Calculations on BaAg$_{2}$SiSeS$_{3}$ (space group P1) with r2SCAN meta-GGA yield an E$_{form}$ of -1.0 eV atom⁻¹.

Calculations on Ti6MnSb2 (space group P-62m) with r2SCAN meta-GGA yield a magnitude of C$_{Q}$(Sb) of 74.9 MHz and a highest Sb NQR frequency of 22.5 MHz.

With r2SCAN meta-GGA, we obtain for SrRu3Sn6 (space group Cmcm) a density of states at the Fermi energy including spin-orbit interaction of 0.43 per eV per atom.

With r2SCAN meta-GGA, we obtain for the Ba-Pt-Ag compound Ba$_{2}$Pt$_{5}$Ag$_{5}$ (space group Pmmm) a plasma frequency of 3.80 eV, a root-mean-square Fermi velocity of 6.13 ×10⁵ m/s, a ρ$_{0}$ × λ of 21.8 ×10⁻¹⁶ Ω m², a smallest intraband plasma frequency of 3.47 eV, a maximum plasma energy ħω_p of 4.08 eV and a ρ × λ (best axis) of 21.3 ×10⁻¹⁶ Ω m².

With r2SCAN meta-GGA, we obtain for Sr2Pd4In3Ge (space group P-4m2) a volume per atom of 23 Å3/atom.

Calculations on Rh$_{2}$GeSb (space group Pmc2$_{1}$) with r2SCAN meta-GGA yield a product of resistivity and electron mean free path along the least favourable axis of 57.3 ×10⁻¹⁶ Ω m².

With r2SCAN meta-GGA, we obtain for Cr$_{4}$GeAsN$_{2}$ (space group P$\bar{6}$m2) a total magnetic moment per atom of 0.0 μ_B/atom.

Calculations on the Pd-Cu-Ag compound Pd$_{6}$CuAg (space group P4/mmm) with r2SCAN meta-GGA yield a product of resistivity and electron mean free path along the least favourable axis of 7.75 ×10⁻¹⁶ Ω m² and a current spin polarization of 9 %.

With HSE06 hybrid DFT, we obtain for CsLa$_{3}$CCl$_{6}$ (space group C2/m) a theoretical minimum direct band gap of 0.86 eV and a theoretical band gap including spin-orbit coupling of 0.69 eV.

Calculations on the Dy-Mg compound DyMg$_{3}$ (space group Fm$\bar{3}$m) with r2SCAN meta-GGA yield a plasma frequency of 4.74 eV, a root-mean-square Fermi velocity of 6.77 ×10⁵ m/s and a ρ$_{0}$ × λ of 14.9 ×10⁻¹⁶ Ω m².

With r²SCAN+U, we obtain for the cesium cobalt ruthenium fluoride CsCoRuF$_{6}$ (space group P$\bar{1}$) an average Bader charge of Cs of 0.95 e, an average Bader charge of Co of 1.57 e, an average Bader charge of Ru of 1.81 e and an average Bader charge of F of -0.72 e.

Calculations on IrF4 (space group Cmce) with r²SCAN+rVV10 yield an opposite-spin valence band edge below the VBM of 0.26 eV and an E$_{CBM}$(opposite spin) − E$_{CBM}$ of 0.69 eV.

Calculations on the Mg-Hf-Zr compound Mg$_{3}$Hf$_{2}$Zr$_{2}$ (space group Cmmm) with r2SCAN meta-GGA yield an E$_{form}$ of 0.1 eV atom⁻¹.

With r2SCAN meta-GGA, we obtain for monoclinic Lu2O3 (space group C2/m) a stiffness coefficient c$_{11}$ of 229 GPa, a stiffness coefficient c$_{12}$ of 137 GPa, a stiffness coefficient c$_{13}$ of 107 GPa, a stiffness coefficient c$_{22}$ of 304 GPa, a stiffness coefficient c$_{23}$ of 99.4 GPa and a stiffness coefficient c$_{33}$ of 338 GPa.

Calculations on the potassium bismuth scandium selenide K$_{2}$BiScSe$_{4}$ (space group P2/m) with r²SCAN+rVV10 yield an average Bader charge of K of 0.79 e, an average Bader charge of Bi of 1.20 e, an average Bader charge of Sc of 1.83 e and an average Bader charge of Se of -1.15 e.

Calculations on Ta3Nb8 (space group C2/m) with r2SCAN meta-GGA yield an E$_{form}$ of 0.0 eV atom⁻¹.

With r2SCAN meta-GGA, we obtain for the Sr-Au-Zn compound Sr$_{3}$Au$_{2}$Zn$_{3}$ (space group Cmcm) a reflectivity at 450 nm of 56 %, a reflectivity at 550 nm of 64 %, a reflectivity at 633 nm of 71 % and a reflectivity at 650 nm of 72 %.

With r2SCAN meta-GGA, we obtain for Pb2WO5 (space group C2/m) a splitting of the top two valence bands of 0.22 eV.

With r2SCAN meta-GGA, we obtain for the Mg-Pd-Zn compound MgPdZn$_{6}$ (space group C2/m) a reflectivity at 450 nm of 73 %, a reflectivity at 550 nm of 72 %, a reflectivity at 633 nm of 70 % and a reflectivity at 650 nm of 70 %.

Calculations on the yttrium hafnium oxide Y$_{2}$HfO$_{5}$ (space group Pnma) with r2SCAN meta-GGA yield an E$_{form}$ of -3.8 eV atom⁻¹.

With r²SCAN+rVV10, we obtain for rock-salt lead telluride a bulk modulus divided by modulus of rigidity of 1.63, a longitudinal speed of sound of 3.16 km s⁻¹, a v$_{t}$ of 1.84 km s⁻¹, a Debye-averaged speed of sound of 2.04 km s⁻¹, a θ$_{Debye}$ of 187 K and a minimum lattice thermal conductivity of 0.36 W m-1 K-1. In experiments on it, the longitudinal speed of sound is 2.9 km/s (NaCl type), the transverse speed of sound is 1610 m/s, or 1.61 km/s (rock-salt, ultrasonic), the mean speed of sound is 1.87 km/s (polycrystal, pulse-echo ultrasound) and the Debye temperature is 125 K (cubic, single crystal).

With r2SCAN meta-GGA, we obtain for Cu$_{2}$SiO$_{3}$ (space group Cmc2$_{1}$) an average Bader volume of Cu of 13.1 Å³, an average Bader volume of Si of 2.8 Å³ and an average Bader volume of O of 14.2 Å³.

With r2SCAN meta-GGA, we obtain for CaNiAsN (space group P4/nmm) a product of resistivity and electron mean free path along the least favourable axis of 411 ×10⁻¹⁶ Ω m².

Calculations on the lithium barium indium antimonide LiBaInSb$_{2}$ (space group I$\bar{4}$m2) with r²SCAN+rVV10 shifted to the HSE06 gap yield a refractive index for 589 nm light polarised normal to the c axis of 3.83 and a n$_{c}$(589 nm) of 4.58.